DFT results

| compound | space group | system | theory | WF [eV] | measured |
|---|---|---|---|---|---|
| LaIr2As2 | P4/nmm | (110) surface, 4.3 Å film | PBE | 3.42 | - |
| orthorhombic WMo2 (001) surface | Fmmm | 13.3-Å-thick slab | PW91 | 4.14 | - |
| tetragonal Ti2Ag (001) surface | I4/mmm | 5.9-Å-thick slab | PBE | 3.27 | - |
| orthorhombic SnSi2CGe2 (010) surface | Imm2 | 3.9-Å-thick slab | PBEsol+D3(BJ) | 4.47 | - |
| orthorhombic Ag2CuSn (100) surface | Pmmn | 4.7-Å-thick slab | RPBE | 4.10 | - |
| tetragonal rutile VO2 (100) surface | - | 6.9-Å-thick slab | PBE | 5.74 | VO2 (P21/c): work function = 4.81 eV |
| orthorhombic TiSi (010) surface | Cmmm | 6.3-Å-thick slab | PBE | 3.56 | - |
| alpha-Ti (11-20) surface | P6_3/mmc | 10.3-Å-thick slab | LDA | 3.22 | Ti (P63/mmc): work function = 4.3 eV (approximate value) |
| 1T-PtTe2 (10-10) surface | - | 10.5-Å-thick slab | r2SCAN+SOC | 4.92 | PtTe2 (1T, P-3m1): work function = 4.65 eV (single crystal, (001) face, ultraviolet photoelectron spectroscopy) |
| monoclinic Hf2TaC3 (100) surface | C2/m | 20.4-Å-thick slab | PBE | 3.72 | - |
| BiSbTe3 | - | Si_Bi in a sheet, with 12.5% silicon | PBEsol | 4.95 | - |
| t-Te (10-11) surface | - | 9.5-Å-thick slab | PBEsol | 4.52 | Te (P3121): work function = 4.73 eV (approximate, photoelectric threshold) |